Ga4Cu4La3 [I-43m] was studied in WC, where its density of states N(E) averaged over approximately EF ± 0.4 eV equals 0.504 states/eV per atom.
Pb3MgHg2Te6 [Cmmm] (at 2 GPa) was studied in DFT (r2SCAN), where its maximum first-shell bond length around tellurium equals 3.207 Å and its relative change in volume ΔV/V0 equals -4.061 %.
Within MACE-MPA-0 (machine-learned potential), GdPdGa [P-62m] is found to have a formation enthalpy of -0.87 eV per atom.
Within DFT (r2SCAN), Cu7Ag [R-3m] is found to have a mean atomic volume of 12.3 Å³ per atom.
In the lab, MnCoGe (hexagonal Ni2In-type, P63/mmc) shows an ordered moment of 2.4 μB (for Mn, NMR). Within DFT (PBEsol), MnCoGe [I4mm] is found to have a single-crystal elastic constant C33 of 231.2 GPa, a single-crystal elastic constant C44 of 92.92 GPa, a maximum site-projected spin moment of 2.145 μ_B, an orbital magnetic moment μL of the most magnetic species of 0.013 μ_B, a transverse elastic wave velocity in the polycrystal of 2.567 km s⁻¹ and a Debye temperature ΘD from the average sound velocity of 378.7 K.
Within HSE06+D3(BJ), Sn2TaS6 [C2/m] is found to have a mean atomic volume of 21.0 Å³ per atom.
Bi2In8AsP3 [Pm] was studied in DFT (PBEsol), where its density of states N(E) averaged over approximately EF ± 0.4 eV equals 0.372 states/eV per atom, its isotropic shear modulus μ (Hill approximation) equals 19.82 GPa, its isotropic Young's modulus in the Voigt–Reuss–Hill (VRH) scheme equals 53.19 GPa, its νH equals 0.342, its longitudinal acoustic velocity (polycrystalline average) equals 3.368 km s⁻¹ and its transverse elastic wave velocity in the polycrystal equals 1.650 km s⁻¹.
PtCo6Ge4 [P3m1] (+1.5% isotropic strain within the (0001) plane) was studied in TASK, where its magnetic moment equals 0.69 μ_B/atom.